DFT results

1T-Lu2CCl2 [P-3m1] (start: HSE06) was studied in G0W0 from HSE06, where its smallest direct quasiparticle gap from G0W0 on top of HSE06 equals 2.19 eV and its minimum direct gap minus fundamental gap (G0W0 on HSE06) equals 0.14 eV.
the sodium gadolinium bromide Na3GdBr6 [P2_1/c] was studied in r2SCAN+rVV10, where its heat of formation equals -1.91 eV per atom.
Experiment gives LiCl (Fm-3m) a band gap of 9.4 eV. Within r2SCAN0, rock-salt LiCl [Fm-3m] is found to have a calculated band gap E_g of 9.12 eV.
the zirconium niobium oxide Zr5Nb2O12 [Imm2] was studied in r2SCAN, where its calculated lowest direct bandgap equals 1.32 eV.
Ti3Ni3BP2 [P-62m] was studied in r2SCAN, where its volume equals 11.7 A^3/atom.
Within r2SCAN+rVV10, the thallium lanthanum silver telluride TlLaAg2Te4 [P4mm] (without spin polarization) is found to have a volume of 28.9 A^3/atom.
Within PBE, the lead copper fluoride PbCuF7 [Imma] is found to have a heat of formation of -1.60 eV per atom.
Tl2Ag2TeS [Pmn2_1] was studied in HSE06, where its calculated band gap E_g equals 0.94 eV.
SrEu(CO3)2 [R3m] was studied in HSE06, where its HSE06 band gap equals 3.13 eV.
Within r2SCAN, the cadmium cobalt oxide Cd2Co3O8 [R-3m] (remark: the magnetic order is undecided) is found to have a maximum local moment m_max of 0.76 Bohr magnetons, a saturation magnetization of 0.25 T and an energy of the lowest non-ferromagnetic order relative to the ferromagnetic state of 0.5 meV per magnetic atom.
NaClF2 [I-4m2] was studied in PBE, where its magnetic moment equals 0.00 μ_B/atom.
Within r2SCAN+U, Zn3(BO3)2 [C2] is found to have a magnetic moment of 0.00 μ_B/atom.
intermetallic MgZr3Nb5 [I4mm] was studied in r2SCAN, where its shear modulus G equals 18 GPa and its Young modulus equals 50 GPa.
Within r2SCAN, LaMn2Be2 [I4/mmm] is found to have a maximum local moment m_max of 3.65 Bohr magnetons, a saturation magnetization of 0.00 T, a modulus of the electron spin polarization P(E_F) of 0.0 % and an energy of the lowest non-ferromagnetic order relative to the ferromagnetic state of -29.1 meV per magnetic atom.
Li2Co2(PO4)(P2O7) [Cm] was studied in r2SCAN+U, where its maximum local moment m_max equals 3.01 Bohr magnetons, its saturation magnetization equals 0.00 T and its energy of the lowest non-ferromagnetic order relative to the ferromagnetic state equals -12 meV per magnetic atom.
Within PBE, Sc2Al3C3N [P6_3/mmc] is found to have a calculated band gap E_g of 0.00 eV.
In experiments on WSb2O6 (P-1), the volume is 14.04 Å³/atom (295 K, diffraction). WSb2O6 [Pc] was studied in HSE06, where its volume equals 14.5 A^3/atom.
Within r2SCAN+rVV10, Mn4As2Te [R3m] is found to have a heat of formation of -0.41 eV per atom.
the rubidium bismuth fluoride RbBiF4 [P4/mmm] was studied in r2SCAN, where its shear modulus G equals 28 GPa and its Young modulus equals 74 GPa.
Within HSE06, Cs2TeCl4F2 [I4/mmm] is found to have a calculated band gap E_g of 3.43 eV.
Within r2SCAN, the niobium vanadium oxide Nb3V3O13 [Cm] is found to have a magnetic moment of 0.00 μ_B/atom.
Within DD-r2SCANH with spin-orbit coupling, the lead oxide Pb3O4 [P4_2/mbc] is found to have a smallest vertical gap relative to the band gap E_g, both from DD-r2SCANH of 0.05 eV.
TaWC2 [P63/mmc] was studied in r2SCAN, where its heat of formation equals -0.24 eV per atom.
intermetallic LuNi4Cd [F-43m] was studied in r2SCAN, where its bulk modulus K equals 154 GPa.
the lithium vanadium oxide Li3V3O8 [R-3m] was studied in r2SCAN+U, where its heat of formation equals -2.38 eV per atom.
the strontium chromium niobium oxide Sr2CrNbO6 [Fm-3m] was studied in r2SCAN, where its volume equals 12.2 A^3/atom.
Within r2SCAN+rVV10, LiBeBN2 [I-4m2] is found to have a volume of 9.4 A^3/atom.
Sc2Zn3In [R-3m] was studied in PBE, where its volume equals 18.6 A^3/atom.
Within r2SCAN+U, with Eu²⁺ and U = 5 eV, Eu2Bi2Te2S3 [P-3m1] is found to have an energy gap E_g including the 4f states at the r2SCAN+U level of 1.08 eV.
Within r2SCAN+U, NiFeO(AsO4) [C2/c] is found to have a maximum altermagnetic splitting ΔE_max of 0.43 eV, an average altermagnetic spin splitting of 0.103 eV and an altermagnetic (AM) stabilisation energy ΔE = min(E_non-AM) − min(E_AM) of 11.8 meV per magnetic atom.
Within r2SCAN+U, the barium iron oxide Ba7Fe2O10 [I4/mmm] is found to have a volume of 18.1 A^3/atom.
the thulium copper oxide Tm2CuO4 [Cmce] was studied in r2SCAN, where its density equals 9.19 g/cm³ and its energy above the convex hull of competing phases equals 26 meV per atom.